Simulation summary

Calculations on Y2Mg3In3 (space group Pmmm) with r2SCAN yield a volume of 24.1 Å³ per atom.

Calculations on Sb4Te3 (space group R-3m) with LDA yield an energy of formation of -0.08 eV per atom.

Calculations on Mg<sub>3</sub>Se<sub>4</sub>Zn (space group Pmn2<sub>1</sub>) (temperature: 300) with r2SCAN yield a lattice thermal conductivity in its best direction at 300 K by the Boltzmann equation in r2SCAN of 12.66 W/(m K), a mean lattice thermal conductivity with one isotope of each element at 300 K by the Boltzmann equation in r2SCAN of 13.03 W/(m K), a share of the heat-carrying phonons' scattering that is by four-phonon collisions at 300 K by the Boltzmann equation in r2SCAN of 15.4 %, a free path beyond which half of the heat is carried at 300 K by the Boltzmann equation in r2SCAN of 121.0 nm, a lattice thermal conductivity along a at 300 K by the Boltzmann equation in r2SCAN of 12.41 W/(m K) and a lattice thermal conductivity along b at 300 K by the Boltzmann equation in r2SCAN of 11.84 W/(m K).

Calculations on GeTe2 (space group P-3m1) with r2SCAN, for the best-conducting or the mean polarisation yield an energy of the lowest plasmon for the best-conducting or the mean polarisation of 6.03 eV.

With r2SCAN+rVV10, we obtain for 2H-MoTe2 (space group P63/mmc) a volume of 25.7 Å³ per atom. In the lab, it shows a volume of 24.96 Å³/atom (diffraction).

With r2SCAN+U, we obtain for zinc-blende CoO (space group F-43m) an energy of formation of -1.23 eV per atom. In the lab, CoO (cubic, Fm-3m) shows a formation enthalpy of -239.3 kJ/mol (298 K).

With G₀W₀@r2SCAN, we obtain for HfS<sub>3</sub>Sn (space group Pnma) an electrons' onset of fast impact ionisation by G0W0 of 5.49 eV, a computed band gap by G0W0, as the ionisation rates use it of 1.69 eV, a holes' onset of fast impact ionisation by G0W0 of 4.7 eV and a lifetime of electrons 15 eV above the conduction bottom by G0W0 of 0.53 fs.

Calculations on Hf<sub>4</sub>N<sub>5</sub>Zr (space group R3m) with anisotropic Eliashberg theory in PBEsol yield a superconducting temperature by anisotropic Eliashberg theory of 12.6 K.

Calculations on LaAl3Br12 (space group P3121) with r2SCAN+rVV10, harmonic yield a lowest optical phonon at Γ (negative if imaginary) by r2SCAN of -4 cm⁻¹, a highest phonon at Γ without the LO shift by r2SCAN of 472 cm⁻¹ and a top of the phonon spectrum by r2SCAN of 475 cm⁻¹.

Calculations on AsNa (space group P2<sub>1</sub>/c) with TASK yield a computed band gap of 1.50 eV.

Calculations on CaO<sub>8</sub>V<sub>3</sub> (space group P2<sub>1</sub>/m) with r2SCAN+U yield a computed band gap of 1.68 eV.

Calculations on CrVO5 (space group P4/n) with r2SCAN+U+rVV10 yield a net moment of 0.00 μB per atom.